Relaxed structures from a DFT study of Ru on Zn's site in ZnO (P63mc)

They can include metastable forms and reference structures, such as a clean host or a free molecule. Learned potentials proposed many of the starting structures, and made any amorphous part.

A periodic cell (O36RuZn35, charge -1, atomic moments summing to 3.1 μB), relaxed in r2SCAN with forces of up to 0.10 eV/Å left:
72
Lattice="9.7064 0 0 4.8532 8.406 0 0 0 10.4233" pbc="T T T"
Zn 3.292 1.861 0.03
Zn 6.527 1.86 0.001
Zn 4.808 4.644 0.021
Zn 11.348 4.718 0.031
Zn 12.964 7.525 0
Zn 7.969 4.712 0.057
Zn 6.45 7.34 0.057
O 3.265 1.854 1.999
O 6.482 1.866 1.978
O 9.746 1.881 1.979
O 4.836 4.659 1.994
O 8.066 4.671 2.015
O 11.329 4.699 2.001
O 6.466 7.441 2.014
O 9.703 7.467 1.972
O 12.947 7.479 1.976
Zn 1.627 0.926 2.587
Zn 4.883 0.919 2.618
Zn 8.137 0.96 2.554
Zn 3.212 3.72 2.619
Zn 6.447 3.72 2.622
Zn 9.71 3.735 2.586
Zn 4.828 6.524 2.622
Zn 8.102 6.539 2.637
Zn 11.329 6.568 2.619
O 8.091 0.933 4.547
O 1.634 0.919 4.571
O 4.867 0.927 4.593
O 3.229 3.73 4.593
O 6.46 3.733 4.593
O 9.706 3.752 4.571
O 4.848 6.526 4.593
O 8.105 6.544 4.605
O 11.328 6.55 4.593
Zn 3.245 1.859 5.203
Zn 6.491 1.863 5.208
Zn 9.715 1.869 5.151
Zn 4.846 4.664 5.224
Zn 8.082 4.668 5.2
Zn 11.324 4.68 5.204
Zn 6.469 7.462 5.201
Zn 9.719 7.478 5.249
Zn 12.95 7.488 5.208
O 9.707 1.865 7.126
O 3.24 1.853 7.182
O 6.473 1.862 7.184
O 4.828 4.655 7.199
O 8.054 4.665 7.174
O 11.315 4.679 7.183
O 6.452 7.443 7.175
O 9.697 7.464 7.221
O 12.938 7.475 7.184
Zn 1.616 0.91 7.756
Zn 4.86 0.932 7.831
Zn 8.097 0.939 7.826
Zn 3.206 3.717 7.822
Zn 6.447 3.723 7.825
Zn 9.684 3.743 7.75
Zn 4.831 6.523 7.823
Zn 8.069 6.524 7.827
Zn 11.328 6.541 7.833
O 1.786 0.723 9.758
O 4.891 0.938 9.804
O 8.125 0.956 9.786
O 3.21 3.719 9.797
O 6.427 3.73 9.801
O 9.612 3.983 9.755
O 4.826 6.502 9.799
O 8.093 6.536 9.795
O 11.349 6.564 9.806
Ru 10.089 2.087 10.148
Zn 9.708 7.47 10.416

A periodic cell (O36RuZn35, charge +1, atomic moments summing to 0.9 μB), relaxed in r2SCAN with forces of up to 0.40 eV/Å left:
72
Lattice="9.7064 0 0 4.8532 8.406 0 0 0 10.4233" pbc="T T T"
Zn 3.337 1.875 0.048
Zn 6.45 1.935 0.048
Zn 11.3 4.711 0.024
Zn 12.942 7.488 0.021
Zn 7.982 4.708 0.056
Zn 6.491 7.342 0.059
O 9.768 1.854 1.796
O 3.257 1.859 2.002
O 6.495 1.876 2.003
O 4.826 4.669 1.958
O 8.074 4.654 2.009
O 11.307 4.669 1.985
O 6.472 7.447 2.011
O 9.713 7.47 1.961
O 12.941 7.493 1.982
Zn 1.643 0.913 2.612
Zn 4.883 0.916 2.619
Zn 8.13 0.956 2.589
Zn 3.219 3.734 2.617
Zn 6.431 3.747 2.623
Zn 9.697 3.711 2.591
Zn 4.831 6.523 2.616
Zn 8.114 6.529 2.619
Zn 11.324 6.543 2.614
O 1.615 0.947 4.589
O 4.879 0.938 4.587
O 8.146 0.966 4.573
O 3.232 3.743 4.584
O 9.711 3.702 4.574
O 6.461 3.751 4.587
O 4.855 6.535 4.583
O 8.11 6.542 4.585
O 11.338 6.547 4.585
Zn 3.262 1.879 5.192
Zn 6.499 1.883 5.19
Zn 4.845 4.675 5.228
Zn 8.094 4.671 5.186
Zn 11.322 4.677 5.198
Zn 6.481 7.462 5.185
Zn 9.722 7.48 5.218
Zn 12.957 7.489 5.193
Zn 9.739 1.875 5.307
O 3.257 1.866 7.176
O 6.48 1.878 7.173
O 4.821 4.665 7.204
O 8.06 4.666 7.164
O 11.31 4.675 7.184
O 6.465 7.432 7.164
O 9.707 7.473 7.194
O 12.941 7.486 7.18
O 9.748 1.865 7.353
Zn 1.705 0.861 7.764
Zn 4.872 0.933 7.805
Zn 8.054 0.925 7.791
Zn 3.208 3.723 7.817
Zn 6.445 3.741 7.808
Zn 9.678 3.803 7.792
Zn 4.839 6.531 7.809
Zn 8.091 6.526 7.801
Zn 11.326 6.542 7.804
O 1.812 0.773 9.788
O 4.907 0.942 9.787
O 8.077 1.006 9.81
O 3.168 3.716 9.801
O 6.416 3.765 9.787
O 9.6 3.834 9.802
O 8.114 6.525 9.777
O 4.835 6.558 9.791
O 11.344 6.556 9.788
Ru 9.859 1.849 10.167
Zn 4.787 4.681 10.41
Zn 9.713 7.477 10.413

A periodic cell (O36RuZn35, charge +1, atomic moments summing to 0.9 μB), relaxed in r2SCAN with forces of up to 0.12 eV/Å left:
72
Lattice="9.7064 0 0 4.8532 8.406 0 0 0 10.4233" pbc="T T T"
Zn 3.31 1.841 0.008
Zn 6.484 1.896 0.035
Zn 11.322 4.721 0.019
Zn 12.959 7.477 0.01
Zn 7.991 4.705 0.054
Zn 6.484 7.348 0.05
O 9.741 1.892 1.831
O 3.23 1.858 1.973
O 6.487 1.879 1.994
O 4.823 4.664 1.962
O 8.064 4.674 2.011
O 11.311 4.688 1.982
O 6.451 7.463 2.005
O 9.702 7.48 1.967
O 12.943 7.508 1.976
Zn 1.625 0.92 2.619
Zn 4.861 0.934 2.612
Zn 8.112 0.964 2.608
Zn 3.212 3.727 2.61
Zn 6.433 3.747 2.626
Zn 9.697 3.76 2.608
Zn 4.823 6.519 2.615
Zn 8.095 6.556 2.622
Zn 11.324 6.567 2.613
O 1.617 0.937 4.589
O 4.871 0.937 4.581
O 8.135 0.961 4.582
O 3.228 3.737 4.579
O 6.459 3.743 4.592
O 9.707 3.72 4.58
O 4.843 6.534 4.582
O 8.1 6.541 4.587
O 11.33 6.55 4.584
Zn 3.258 1.875 5.196
Zn 6.488 1.875 5.197
Zn 4.842 4.671 5.218
Zn 8.083 4.671 5.196
Zn 11.324 4.68 5.197
Zn 6.469 7.452 5.189
Zn 9.711 7.476 5.212
Zn 12.947 7.485 5.201
Zn 9.737 1.88 5.27
O 3.261 1.857 7.179
O 6.492 1.869 7.181
O 4.831 4.655 7.197
O 8.076 4.66 7.174
O 11.323 4.679 7.183
O 6.47 7.428 7.165
O 9.708 7.469 7.19
O 12.952 7.486 7.187
O 9.755 1.876 7.296
Zn 1.691 0.865 7.762
Zn 4.88 0.927 7.804
Zn 8.086 0.934 7.786
Zn 3.216 3.72 7.812
Zn 6.455 3.736 7.81
Zn 9.7 3.794 7.802
Zn 4.847 6.521 7.81
Zn 8.097 6.524 7.808
Zn 11.332 6.548 7.802
O 1.754 0.775 9.779
O 4.915 0.934 9.787
O 8.149 0.99 9.812
O 3.172 3.699 9.796
O 6.434 3.738 9.793
O 9.627 3.836 9.82
O 4.842 6.525 9.792
O 8.116 6.525 9.783
O 11.351 6.564 9.786
Ru 9.861 1.893 10.238
Zn 4.797 4.651 10.412
Zn 9.713 7.472 10.417

A periodic cell (O70RuZn69, atomic moments summing to 1.8 μB), relaxed in r2SCAN:
140
Lattice="9.7064 5.604 -5.2116 3.2355 11.208 5.2116 11.3242 -2.802 5.2116" pbc="T T T"
O 8.094 4.68 -3.241
O 11.316 4.687 -3.235
O 9.676 7.551 -3.218
Zn 6.476 3.745 -2.613
Zn 9.7 3.744 -2.597
Zn 8.072 6.553 -2.641
Zn 11.313 6.567 -2.63
O 8.098 6.544 -0.655
O 11.31 6.544 -0.653
O 6.486 3.742 -0.634
O 9.715 3.737 -0.623
O 12.936 3.739 -0.622
O 16.178 3.744 -0.641
O 14.542 6.531 -0.636
O 12.94 9.34 -0.635
O 9.708 9.356 -0.614
O 11.323 12.141 -0.629
Zn 3.291 1.865 0.006
Zn 6.5 1.875 -0.005
Zn 9.721 1.872 0.007
Zn 12.948 1.875 0.016
Zn 4.87 4.675 -0.008
Zn 8.102 4.684 -0.008
Zn 11.326 4.685 0.002
Zn 14.566 4.663 -0.006
Zn 17.818 4.665 -0.018
Zn 6.482 7.47 -0.006
Zn 9.703 7.485 -0.004
Zn 12.928 7.472 -0.017
Zn 16.154 7.466 -0.011
Zn 8.088 10.288 0.007
Zn 11.332 10.28 0.005
Zn 14.558 10.263 -0.004
Zn 12.944 13.048 0.008
O 4.85 -0.937 1.969
O 3.246 1.869 1.978
O 6.477 1.867 1.974
O 9.71 1.865 1.983
O 12.937 1.862 1.997
O 16.182 1.874 1.974
O 1.625 4.691 1.99
O 4.856 4.667 1.969
O 8.092 4.669 1.969
O 11.324 4.672 1.979
O 14.554 4.669 1.971
O 17.778 4.683 1.964
O 6.478 7.459 1.967
O 9.707 7.474 1.973
O 12.934 7.478 1.962
O 16.166 7.484 1.972
O 19.386 7.505 1.999
O 8.087 10.276 1.983
O 11.33 10.28 1.982
O 14.559 10.284 1.977
O 17.781 10.295 1.98
O 9.716 13.083 1.978
O 12.95 13.085 1.984
O 16.167 13.091 1.984
Zn 4.863 0.926 2.598
Zn 8.09 0.927 2.603
Zn 11.316 0.937 2.626
Zn 14.569 0.934 2.602
Zn 3.236 3.742 2.598
Zn 6.475 3.735 2.594
Zn 9.704 3.735 2.604
Zn 12.943 3.737 2.611
Zn 16.174 3.741 2.6
Zn 4.858 6.535 2.596
Zn 8.091 6.534 2.602
Zn 11.325 6.542 2.607
Zn 14.549 6.539 2.586
Zn 17.777 6.542 2.603
Zn 21.02 6.613 2.626
Zn 6.475 9.325 2.603
Zn 9.711 9.343 2.603
Zn 12.947 9.341 2.605
Zn 16.173 9.349 2.609
Zn 19.402 9.374 2.611
Zn 8.101 12.145 2.606
Zn 11.33 12.147 2.606
Zn 14.562 12.147 2.621
Zn 17.789 12.165 2.607
Zn 16.173 14.959 2.615
O 5.084 11.936 4.46
O 9.696 -1.881 4.566
O 8.065 0.937 4.579
O 14.576 0.929 4.58
O 11.272 1.024 4.621
O 6.467 3.731 4.575
O 9.699 3.747 4.581
O 12.947 3.728 4.587
O 16.185 3.738 4.578
O 4.857 6.525 4.577
O 8.102 6.524 4.577
O 11.332 6.535 4.581
O 14.557 6.531 4.561
O 17.812 6.533 4.575
O 3.231 9.309 4.573
O 6.509 9.28 4.577
O 9.72 9.336 4.58
O 12.958 9.341 4.584
O 16.185 9.34 4.594
O 19.421 9.35 4.585
O 8.134 12.136 4.582
O 11.347 12.143 4.582
O 14.572 12.139 4.597
O 21.036 12.144 4.578
O 17.8 12.164 4.583
Ru 11.659 -0.921 5.17
Zn 9.638 1.898 5.246
Zn 12.964 1.862 5.229
Zn 8.08 4.665 5.21
Zn 11.326 4.664 5.207
Zn 14.566 4.67 5.203
Zn 6.486 7.429 5.222
Zn 9.711 7.468 5.204
Zn 12.95 7.471 5.204
Zn 16.183 7.45 5.17
Zn 4.874 10.143 5.224
Zn 8.095 10.266 5.2
Zn 11.335 10.275 5.203
Zn 14.567 10.276 5.226
Zn 17.808 10.296 5.189
Zn 21.039 10.286 5.213
Zn 19.429 13.091 5.207
Zn 22.661 13.089 5.197
O 16.183 7.422 7.143
O 11.321 4.681 7.186
O 14.566 4.665 7.18
O 9.705 7.477 7.182
O 12.951 7.47 7.177
O 11.333 10.274 7.178
O 14.587 10.272 7.218
O 17.821 10.284 7.166
Zn 16.224 9.289 7.71
Zn 12.942 3.761 7.817
Zn 14.561 6.532 7.806
Zn 11.326 6.553 7.812
Zn 9.712 9.345 7.806
Zn 12.947 9.334 7.823

A periodic cell (O70RuZn69, charge +2), relaxed in r2SCAN:
140
Lattice="9.7064 5.604 -5.2116 3.2355 11.208 5.2116 11.3242 -2.802 5.2116" pbc="T T T"
O 9.702 7.47 -3.466
O 8.092 4.669 -3.213
O 11.32 4.669 -3.214
Zn 11.297 6.556 -2.658
Zn 6.464 3.737 -2.59
Zn 9.707 3.736 -2.573
Zn 8.113 6.552 -2.649
O 8.105 6.547 -0.677
O 11.31 6.55 -0.682
O 9.709 9.32 -0.681
O 1.627 0.925 -0.559
O 6.466 3.736 -0.621
O 9.705 3.744 -0.609
O 12.939 3.744 -0.617
O 16.185 3.733 -0.643
O 19.395 3.725 -0.571
O 14.561 6.535 -0.623
O 12.953 9.346 -0.586
O 11.324 12.142 -0.624
Zn 6.476 1.873 0.002
Zn 9.679 1.884 0
Zn 12.964 1.887 0.006
Zn 4.862 4.674 0.01
Zn 8.082 4.69 -0.009
Zn 11.321 4.696 -0.008
Zn 14.558 4.672 0
Zn 6.484 7.454 -0.011
Zn 9.709 7.472 0.004
Zn 12.928 7.46 -0.017
Zn 16.161 7.483 0.002
Zn 8.108 10.257 -0.008
Zn 11.307 10.266 -0.016
Zn 14.568 10.279 0.046
Zn 12.943 13.054 0.002
Zn 3.322 1.908 0.057
Zn 17.704 4.71 0.058
O 4.842 -0.926 1.97
O 3.233 1.88 2.001
O 6.462 1.873 1.979
O 9.691 1.87 1.982
O 12.955 1.875 1.986
O 16.183 1.871 1.969
O 1.626 4.661 2
O 4.843 4.665 1.982
O 8.076 4.672 1.969
O 11.326 4.671 1.97
O 14.572 4.668 1.975
O 17.795 4.673 1.998
O 6.465 7.46 1.967
O 9.702 7.47 1.97
O 12.938 7.461 1.969
O 16.185 7.467 1.982
O 19.409 7.467 1.999
O 8.09 10.276 1.97
O 11.312 10.277 1.97
O 17.811 10.273 1.976
O 9.71 13.087 1.974
O 12.94 13.087 1.982
O 16.184 13.09 1.976
O 14.566 10.279 2.051
Zn 4.854 0.933 2.615
Zn 8.07 0.942 2.606
Zn 14.577 0.944 2.605
Zn 11.324 1.022 2.55
Zn 6.463 3.742 2.612
Zn 16.174 3.729 2.622
Zn 9.698 3.756 2.581
Zn 12.948 3.759 2.599
Zn 4.854 6.528 2.612
Zn 8.083 6.535 2.6
Zn 11.316 6.536 2.602
Zn 14.559 6.535 2.595
Zn 17.794 6.537 2.638
Zn 21.033 6.505 2.555
Zn 6.484 9.322 2.58
Zn 9.701 9.334 2.602
Zn 12.91 9.322 2.568
Zn 16.216 9.325 2.589
Zn 19.423 9.34 2.625
Zn 8.111 12.137 2.598
Zn 11.321 12.144 2.596
Zn 17.796 12.142 2.601
Zn 14.566 12.184 2.59
Zn 16.184 14.952 2.625
Zn 3.248 3.743 2.658
O 8.098 0.93 4.588
O 14.548 0.926 4.583
O 6.469 3.742 4.598
O 9.71 3.731 4.565
O 12.937 3.731 4.58
O 16.174 3.73 4.59
O 4.857 6.533 4.597
O 8.089 6.538 4.577
O 11.316 6.533 4.578
O 14.559 6.533 4.575
O 17.8 6.531 4.603
O 3.236 9.348 4.587
O 6.469 9.344 4.564
O 9.698 9.336 4.578
O 12.929 9.333 4.602
O 16.192 9.33 4.617
O 19.418 9.332 4.594
O 8.082 12.14 4.579
O 11.321 12.145 4.576
O 17.793 12.14 4.581
O 21.033 12.147 4.569
O 14.559 12.16 4.617
O 11.323 0.946 4.651
Ru 11.317 -0.938 4.867
Zn 14.561 10.275 4.886
Zn 8.089 4.68 5.204
Zn 11.319 4.671 5.208
Zn 14.567 4.672 5.213
Zn 12.937 7.441 5.191
Zn 16.177 7.439 5.211
Zn 6.479 7.466 5.204
Zn 9.701 7.469 5.205
Zn 8.087 10.268 5.207
Zn 11.294 10.286 5.191
Zn 17.823 10.283 5.217
Zn 21.033 10.268 5.211
Zn 19.412 13.074 5.206
Zn 9.628 1.932 5.27
Zn 13.021 1.923 5.269
Zn 4.869 10.17 5.268
Zn 22.638 12.976 5.27
O 11.326 4.656 7.182
O 14.559 4.661 7.19
O 9.706 7.472 7.185
O 12.943 7.456 7.179
O 16.171 7.459 7.193
O 11.309 10.285 7.179
O 17.806 10.282 7.197
Zn 12.862 9.295 7.743
Zn 12.942 3.736 7.826
Zn 11.312 6.52 7.797
Zn 14.556 6.519 7.816
Zn 9.685 9.338 7.797
Zn 16.252 9.296 7.761
O 14.556 10.273 7.91

A periodic cell (O70RuZn69, charge +1, atomic moments summing to 0.9 μB), relaxed in r2SCAN:
140
Lattice="9.7064 5.604 -5.2116 3.2355 11.208 5.2116 11.3242 -2.802 5.2116" pbc="T T T"
O 9.729 7.49 -3.45
O 11.323 4.638 -3.213
O 8.091 4.664 -3.232
Zn 11.298 6.535 -2.68
Zn 8.131 6.562 -2.698
Zn 6.467 3.74 -2.606
Zn 9.696 3.724 -2.59
O 8.099 6.545 -0.71
O 11.3 6.54 -0.694
O 9.695 9.319 -0.692
O 1.712 0.772 -0.604
O 6.453 3.737 -0.632
O 9.696 3.746 -0.624
O 12.942 3.74 -0.621
O 16.193 3.733 -0.643
O 19.405 3.719 -0.584
O 14.545 6.527 -0.636
O 12.934 9.333 -0.622
O 11.311 12.131 -0.635
Zn 3.275 1.847 0.019
Zn 6.477 1.873 -0.005
Zn 9.675 1.889 -0.015
Zn 12.967 1.886 0.006
Zn 4.831 4.657 0.001
Zn 8.07 4.695 -0.032
Zn 11.317 4.689 -0.019
Zn 14.57 4.663 -0.006
Zn 17.767 4.695 0.016
Zn 6.482 7.443 -0.032
Zn 9.696 7.466 -0.028
Zn 12.915 7.454 -0.033
Zn 16.145 7.472 -0.008
Zn 8.099 10.258 -0.017
Zn 11.297 10.256 -0.031
Zn 14.545 10.261 0.013
Zn 12.93 13.039 -0.001
O 8.068 4.679 1.947
O 6.466 7.453 1.948
O 9.697 7.467 1.95
O 4.853 -0.939 1.967
O 3.236 1.865 1.98
O 6.464 1.868 1.972
O 9.673 1.892 1.955
O 12.958 1.886 1.976
O 16.173 1.864 1.973
O 1.617 4.672 1.982
O 4.84 4.662 1.974
O 11.321 4.674 1.961
O 14.572 4.672 1.968
O 17.793 4.673 1.977
O 12.927 7.462 1.956
O 16.171 7.471 1.974
O 19.384 7.487 1.999
O 8.089 10.27 1.962
O 11.309 10.265 1.956
O 14.557 10.273 2.02
O 17.795 10.279 1.981
O 9.712 13.083 1.97
O 12.938 13.07 1.979
O 16.182 13.074 1.982
Zn 21.015 6.521 2.535
Zn 4.852 0.926 2.599
Zn 8.076 0.941 2.601
Zn 14.562 0.936 2.612
Zn 11.309 1.059 2.578
Zn 3.23 3.731 2.611
Zn 6.465 3.739 2.595
Zn 16.18 3.729 2.604
Zn 9.687 3.766 2.584
Zn 12.947 3.764 2.595
Zn 4.852 6.53 2.596
Zn 8.083 6.537 2.593
Zn 11.305 6.539 2.597
Zn 14.547 6.537 2.589
Zn 17.779 6.532 2.62
Zn 6.484 9.311 2.585
Zn 9.697 9.324 2.598
Zn 12.91 9.32 2.569
Zn 16.2 9.327 2.586
Zn 19.414 9.355 2.62
Zn 8.111 12.132 2.597
Zn 11.317 12.13 2.59
Zn 17.802 12.145 2.607
Zn 14.561 12.167 2.588
Zn 16.192 14.938 2.619
O 8.068 0.938 4.576
O 14.516 0.908 4.591
O 11.239 1.111 4.604
O 6.459 3.736 4.584
O 16.17 3.719 4.578
O 9.681 3.781 4.561
O 12.941 3.755 4.572
O 4.85 6.522 4.584
O 8.091 6.54 4.57
O 11.321 6.543 4.574
O 14.553 6.538 4.567
O 17.797 6.524 4.586
O 3.229 9.31 4.578
O 6.495 9.296 4.562
O 9.708 9.334 4.574
O 12.935 9.336 4.595
O 16.188 9.334 4.61
O 19.415 9.337 4.592
O 8.101 12.132 4.573
O 11.32 12.136 4.568
O 17.8 12.144 4.584
O 21.037 12.148 4.569
O 14.56 12.155 4.611
Ru 11.401 -0.88 4.851
Zn 14.56 10.275 4.94
Zn 12.95 1.918 5.234
Zn 8.065 4.688 5.212
Zn 11.314 4.673 5.2
Zn 14.569 4.673 5.206
Zn 6.474 7.443 5.212
Zn 12.937 7.447 5.206
Zn 16.179 7.435 5.197
Zn 9.701 7.468 5.205
Zn 8.085 10.262 5.2
Zn 11.3 10.281 5.206
Zn 17.822 10.286 5.22
Zn 21.032 10.277 5.206
Zn 22.657 13.026 5.231
Zn 19.422 13.077 5.21
Zn 9.596 1.958 5.255
Zn 4.872 10.134 5.254
O 11.32 4.67 7.179
O 14.556 4.664 7.183
O 16.179 7.437 7.168
O 9.708 7.471 7.183
O 12.949 7.472 7.183
O 11.329 10.279 7.183
O 17.814 10.279 7.19
Zn 12.936 3.74 7.812
Zn 11.322 6.533 7.802
Zn 14.561 6.523 7.815
Zn 9.703 9.337 7.802
Zn 12.902 9.316 7.801
Zn 16.268 9.269 7.794
O 14.6 10.305 7.846

A periodic cell (O70RuZn69, charge +3, atomic moments summing to 0.9 μB), relaxed in r2SCAN with forces of up to 0.40 eV/Å left:
140
Lattice="9.7064 5.604 -5.2116 3.2355 11.208 5.2116 11.3242 -2.802 5.2116" pbc="T T T"
O 9.706 7.468 -3.538
O 8.099 4.675 -3.235
O 11.318 4.673 -3.236
Zn 8.094 6.541 -2.65
Zn 11.316 6.545 -2.664
Zn 6.463 3.738 -2.603
Zn 9.711 3.732 -2.582
O 16.171 3.728 -0.657
O 8.114 6.552 -0.697
O 11.304 6.555 -0.702
O 9.713 9.313 -0.704
O 6.47 3.74 -0.639
O 9.705 3.749 -0.623
O 12.933 3.746 -0.633
O 14.558 6.537 -0.633
O 12.957 9.349 -0.586
O 11.325 12.14 -0.636
O 1.597 0.976 -0.528
O 19.417 3.748 -0.505
Zn 6.478 1.879 -0.011
Zn 9.679 1.891 -0.016
Zn 12.961 1.89 -0.015
Zn 4.872 4.68 -0.001
Zn 8.083 4.693 -0.023
Zn 11.319 4.702 -0.021
Zn 14.541 4.678 -0.011
Zn 6.488 7.453 -0.025
Zn 9.711 7.475 0.006
Zn 12.924 7.461 -0.023
Zn 16.156 7.489 -0.014
Zn 8.115 10.253 -0.023
Zn 11.306 10.264 -0.023
Zn 14.572 10.282 0.043
Zn 12.945 13.051 -0.017
Zn 3.361 1.931 0.058
Zn 17.631 4.742 0.057
O 4.842 -0.923 1.962
O 3.229 1.886 1.992
O 6.457 1.876 1.965
O 9.699 1.863 1.974
O 12.954 1.867 1.973
O 16.188 1.874 1.951
O 1.631 4.654 1.989
O 4.845 4.664 1.965
O 8.081 4.673 1.953
O 11.329 4.671 1.954
O 14.575 4.666 1.962
O 17.803 4.676 1.981
O 6.47 7.461 1.951
O 9.702 7.469 1.964
O 12.933 7.454 1.962
O 16.185 7.459 1.965
O 19.411 7.463 1.977
O 8.094 10.276 1.953
O 11.305 10.276 1.961
O 17.812 10.271 1.959
O 9.711 13.092 1.96
O 12.934 13.091 1.962
O 16.183 13.092 1.958
O 14.563 10.278 2.058
Zn 11.33 1.021 2.522
Zn 21.034 6.524 2.544
Zn 4.854 0.935 2.607
Zn 14.585 0.948 2.586
Zn 8.064 0.953 2.581
Zn 6.466 3.749 2.597
Zn 16.174 3.727 2.61
Zn 9.701 3.761 2.564
Zn 12.951 3.76 2.58
Zn 4.862 6.526 2.596
Zn 8.084 6.535 2.592
Zn 11.311 6.531 2.6
Zn 14.557 6.533 2.585
Zn 17.793 6.544 2.631
Zn 6.493 9.32 2.563
Zn 9.697 9.33 2.599
Zn 12.898 9.314 2.555
Zn 16.223 9.317 2.574
Zn 19.42 9.342 2.611
Zn 8.117 12.137 2.578
Zn 11.32 12.142 2.585
Zn 17.791 12.14 2.583
Zn 14.562 12.195 2.573
Zn 16.185 14.947 2.612
Zn 3.258 3.749 2.66
O 9.718 3.729 4.547
O 6.471 9.352 4.546
O 8.1 0.93 4.564
O 14.554 0.929 4.564
O 6.47 3.745 4.586
O 12.937 3.727 4.562
O 16.18 3.731 4.574
O 4.86 6.533 4.585
O 8.092 6.539 4.567
O 11.313 6.526 4.575
O 14.562 6.53 4.567
O 17.805 6.529 4.59
O 9.692 9.335 4.575
O 12.916 9.325 4.602
O 16.194 9.325 4.606
O 19.419 9.327 4.578
O 3.237 9.357 4.563
O 8.082 12.141 4.56
O 11.32 12.148 4.567
O 17.786 12.137 4.565
O 21.02 12.141 4.554
O 14.555 12.162 4.604
O 11.342 0.897 4.673
Zn 14.554 10.27 4.795
Ru 11.284 -0.961 4.864
Zn 8.093 4.681 5.188
Zn 11.323 4.667 5.202
Zn 14.572 4.669 5.201
Zn 12.935 7.427 5.175
Zn 16.184 7.434 5.195
Zn 6.483 7.469 5.187
Zn 9.701 7.469 5.201
Zn 8.087 10.273 5.202
Zn 11.283 10.291 5.175
Zn 17.826 10.279 5.192
Zn 21.031 10.254 5.199
Zn 19.397 13.067 5.189
Zn 9.603 1.948 5.257
Zn 13.052 1.937 5.264
Zn 4.872 10.142 5.256
Zn 22.627 12.903 5.265
O 11.328 4.653 7.174
O 14.56 4.654 7.177
O 9.705 7.472 7.179
O 12.945 7.453 7.177
O 16.171 7.465 7.187
O 11.31 10.289 7.177
O 17.802 10.284 7.183
Zn 12.863 9.295 7.635
Zn 16.26 9.298 7.724
Zn 12.943 3.732 7.816
Zn 11.304 6.514 7.786
Zn 14.562 6.507 7.791
Zn 9.678 9.335 7.786
O 14.542 10.257 7.968

A periodic cell (O36RuZn35, charge +2), relaxed in r2SCAN with forces of up to 0.17 eV/Å left:
72
Lattice="9.7064 0 0 4.8532 8.406 0 0 0 10.4233" pbc="T T T"
Zn 3.317 1.908 0.047
Zn 6.394 1.907 0.044
Zn 8.023 4.729 0.047
Zn 11.398 4.72 0.048
Zn 6.489 7.385 0.045
Zn 12.934 7.386 0.044
O 9.701 1.864 1.745
O 4.85 4.668 1.941
O 3.223 1.866 1.988
O 6.471 1.865 1.986
O 8.089 4.66 1.988
O 11.316 4.656 1.988
O 6.465 7.474 1.987
O 9.703 7.469 1.951
O 12.939 7.473 1.987
Zn 1.61 0.93 2.604
Zn 4.844 0.915 2.617
Zn 8.078 0.927 2.605
Zn 3.248 3.741 2.621
Zn 6.448 3.74 2.619
Zn 9.7 3.727 2.61
Zn 4.846 6.516 2.618
Zn 8.098 6.541 2.62
Zn 11.303 6.536 2.618
O 4.859 0.934 4.578
O 1.587 0.957 4.578
O 8.127 0.956 4.578
O 3.244 3.741 4.579
O 6.474 3.743 4.578
O 9.711 3.698 4.583
O 4.861 6.537 4.578
O 8.098 6.543 4.58
O 11.327 6.543 4.578
Zn 3.246 1.875 5.179
Zn 6.474 1.878 5.179
Zn 4.86 4.673 5.212
Zn 8.091 4.676 5.182
Zn 11.337 4.676 5.181
Zn 6.478 7.472 5.18
Zn 9.714 7.477 5.204
Zn 12.952 7.469 5.179
Zn 9.711 1.87 5.296
O 3.239 1.874 7.167
O 6.462 1.874 7.167
O 4.852 4.669 7.188
O 8.078 4.67 7.17
O 11.331 4.67 7.169
O 6.467 7.462 7.168
O 9.706 7.472 7.18
O 12.943 7.459 7.167
O 9.703 1.865 7.408
Zn 1.685 0.892 7.727
Zn 8.015 0.89 7.724
Zn 9.704 3.812 7.729
Zn 4.85 0.931 7.772
Zn 3.239 3.738 7.786
Zn 6.462 3.736 7.787
Zn 4.851 6.53 7.786
Zn 8.089 6.537 7.77
Zn 11.32 6.536 7.773
O 1.621 0.944 9.807
O 4.854 0.937 9.767
O 8.078 0.93 9.806
O 3.227 3.732 9.777
O 6.494 3.731 9.777
O 9.714 3.731 9.807
O 8.097 6.542 9.76
O 11.325 6.536 9.767
O 4.858 6.563 9.777
Ru 9.697 1.861 10.154
Zn 4.862 4.676 10.395
Zn 9.71 7.475 10.411
